We ran B1WC on monoclinic ordered InSb0.75P0.25 in Cm (on the lattice of In4As3P) and found that its calculated lowest direct band-gap energy E_dir is 0.982 eV.
We ran HSE06 hybrid DFT on In4AsSb3 in Pmm2 (-1% biaxial strain in the (001) plane) and found that its calculated lowest direct band-gap energy E_dir is 0.222 eV, its E_strain is 1.514 meV per atom and its half-trace of the in-plane stress tensor (compression negative) is -0.732 GPa.
We ran r2SCAN+D3(BJ) on rhombohedral AlTe in R3m (at 3 GPa) and found that its calculated lowest direct band-gap energy E_dir is 2.372 eV.
We ran r2SCAN+D3(BJ) on monoclinic GeBiTe2Se in C2 (-1% biaxial strain in the (001) plane) and found that its calculated lowest direct band-gap energy E_dir is 0.602 eV.
When tetragonal In3Ru in P42/mnm is calculated with DFT-LDA, the calculated lowest direct band-gap energy E_dir is 0.564 eV.
Experimentally, unstrained Cu2SrSiS4 (P31) has a smallest direct gap of 3.4 eV (powder, diffuse reflectance). We ran HISS on tetragonal Cu2SrSiS4 in I-42m (+2.4% biaxial strain in the (001) plane) and found that its calculated lowest direct band-gap energy E_dir is 2.839 eV, its E_strain is 5.454 meV per atom and its half-trace of the in-plane stress tensor (compression negative) is 1.917 GPa.
We ran r2SCAN meta-GGA on tetragonal GaCuMg2Se4 in I-42m (+2.4% uniaxial strain along [110]) and found that its calculated lowest direct band-gap energy E_dir is 1.363 eV.
We ran OFR2 on orthorhombic AlGaB2N4 in Amm2 (-1.6% biaxial strain in the (001) plane) and found that its calculated lowest direct band-gap energy E_dir is 3.390 eV.